Computed values

crystal  symmetry  system  theory  calculated smallest direct gap [eV]  experiment
AlGa2N3(11-20) surface  P3m1  4.8 Å thick  PBE  1.345  AlGa2N3 (alloy, P63mc): band gap = 4.09 eV (film, photoluminescence peak)
KRbCl2(11-20) surface  R-3m  11.3 Å thick  PBE  4.125  -
HfPbO3(001) surface  Pnma  5.8 Å thick  LDA  3.567  bulk HfPbO3 (perovskite, Pbam): band gap = 3.4 eV (optical measurement)
CsO3Cl  Pmn21  (100) surface, 6.6 Å film  PBEsol  5.399  -
CdCl2  R-3m  nanosheet, 2L  HSE06@PBE  5.065  bulk CdCl2 (R-3m): band gap = 6.4 eV (single crystal, near-normal-incidence reflectance)
SiGe(11-20) surface  R-3m  H-capped slab of thickness 9.9 Å  PBEsol  0.871  -
BAl2P2As(100) surface  Imm2  9.2 Å thick  SCAN  1.300  -
pyrite-type MgTe2(111) surface  -  12.3 Å thick  HSE06  1.391  -
AuSbTe2(11-20) surface  R3m  4.1 Å thick  PBE+D3(BJ)  0.156  -
InN(11-20) surface  -  9.0 Å thick  PBEsol+D3  0.436  bulk InN (P63mc): band gap = 0.7 eV (photoluminescence)
Ge3Si  R3m  -  LDA  0.347  -
Ge2Sb2Se5  P-3m1  nanosheet, 1 layer thick  LDA  0.668  -
MgCdCl4  C2/m  nanosheet, 5L  LDA  3.671  -
HfZrC2  R-3m  (10-10) surface, 3.8 Å film  PBEsol  0.484  -
chalcopyrite GaAgS2(110) surface  I-42d  8.2 Å thick  HSE06@PBE  2.945  bulk GaAgS2 (chalcopyrite, I-42d): band gap = 2.75 eV
2H-WS2  P63/mmc  -  LDA  1.893  smallest direct gap = 2.0 eV (300 K, A exciton transition energy, exciton binding not added)
PtSnS4  C2/m  nanosheet, 2L  HSE06@PBE  2.223  -
ZnHgSe2(11-20) surface  P3m1  4.2 Å thick  PBE+D3(BJ)  1.977  -
Sr2BaO3(10-10) surface  P-3m1  12.8 Å thick  HSE06@PBE  2.276  -
wolframite-type WMgO4(001) surface  -  5.0 Å thick  PBEsol  4.286  bulk WMgO4 (wolframite, P2/c): band gap = 4.06 eV (direct, optical absorption)
PbSe  Cmcm  nanosheet, 2L  LDA  0.985  bulk PbSe (rocksalt, Fm-3m): smallest direct gap = 0.29 eV (300 K)
P2Se3  P21/c  nanosheet, 1 layer thick  PBE+D4  1.982  -
SnPbO2  I-4m2  nanosheet, 1 layer thick  vdW-DF2  2.542  -
alpha-PtO2  P-3m1  nanosheet, 4L  LDA  2.003  -